Compound, Symmetry, Theory, Atomic volume [Å3/atom], experiment
orthorhombic DyCoB2, Pnma, PBE, 11.5, -
Zn2MnO3, Cmc21, r2SCAN, 12.2, -
LiMnO2, P21/c, r2SCAN, 8.8, LiMnO2 (Pmmn): volume 9.23 Å³/atom (diffraction)
rhombohedral CsTlO2, R3m, r2SCAN, 18.4, -
cubic V4Mo3Sn, Im-3m, PBE, 15.1, -
Zn4AlP, F-43m, LDA, 51.5, -
Cu3MnFeS4, F-43m, r2SCAN, 17.1, -
cubic Eu2AlTaO6, Fm-3m, HSE06, 11.8, -
P4S10, P-1, r2SCAN+D4, 25.4, -
Ni4H, P-43m, r2SCAN, 9.1, -
elpasolite Cs2KBiF6, -, PBE, 23.3, volume 21.83 Å³/atom (diffraction)
tetragonal Li4EuYbSn2, P4/mmm, r2SCAN, 20.9, -